Nb2MoRu4Cu (space group P4/mmm) by PBEsol (remark: without LO-TO splitting) -> ω_max(Γ) 256 cm⁻¹
ordered Ga0.5Al0.5P0.5Sb0.5 (space group Pmm2, #25) by LDA (remark: without LO-TO splitting) -> ω_max(Γ) 405 cm⁻¹
HfSiO4 (space group I41/amd), -2% uniaxial strain along [110] by r2SCAN (remark: without LO-TO splitting) -> ω_max(Γ) 1031 cm⁻¹ [experiment: unstrained HfSiO4 (I41/amd): highest zone-centre phonon 1018 cm⁻¹ (Raman spectroscopy)]
CsOsF6 (space group R-3m, #166) by r2SCAN (remark: without LO-TO splitting) -> ω_max(Γ) 677 cm⁻¹
KLaO2 (space group P6_3/mmc, #194) by PBEsol (remark: without LO-TO splitting) -> ω_max(Γ) 433 cm⁻¹
Rh3Ni2 (space group C2/m, #12) by r2SCAN (remark: without LO-TO splitting) -> ω_max(Γ) 246 cm⁻¹
AgAuCuZn (space group Pmmm, #47) by SevenNet-l3i5 (machine-learned potential) (remark: without LO-TO splitting) -> ω_max(Γ) 165 cm⁻¹
BaCa2SeO6 (space group R-3, #148), -1% isotropic strain within the (0001) plane by PET-OMat-S (machine-learned potential) (remark: without LO-TO splitting) -> ω_max(Γ) 650 cm⁻¹
ordered PbCdS1.5Te0.5 (space group Cm, #8) by r2SCAN (remark: doubtful: this method may have relaxed the cell to another structure than the given one; without LO-TO splitting) -> ω_max(Γ) 232 cm⁻¹
In2SnGeSe4 (space group P2/m) by r2SCAN (remark: without LO-TO splitting) -> ω_max(Γ) 150 cm⁻¹
LaWF6 (space group Fm-3m, #225), cell parameters taken from ScWF6 by r2SCAN (remark: without LO-TO splitting) -> ω_max(Γ) 826 cm⁻¹
Pd3Al (space group Pm-3m, #221), cell parameters taken from Pd3In by MACE-MPA-0 (machine-learned potential) (remark: without LO-TO splitting) -> ω_max(Γ) 156 cm⁻¹
Pt2AgZn (space group Pmmm) by HSE06 (remark: without LO-TO splitting) -> ω_max(Γ) 192 cm⁻¹
ordered GaP0.25As0.25Sb0.5 (space group Pmm2, #25), -1.5% [010] uniaxial strain by PBEsol (remark: without LO-TO splitting) -> ω_max(Γ) 327 cm⁻¹
AuAg4 (space group I4/m) by r2SCAN (remark: without LO-TO splitting) -> ω_max(Γ) 147 cm⁻¹
La4NiGa3 (space group Pmm2, #25) by PET-OMat-S (machine-learned potential) (remark: without LO-TO splitting) -> ω_max(Γ) 199 cm⁻¹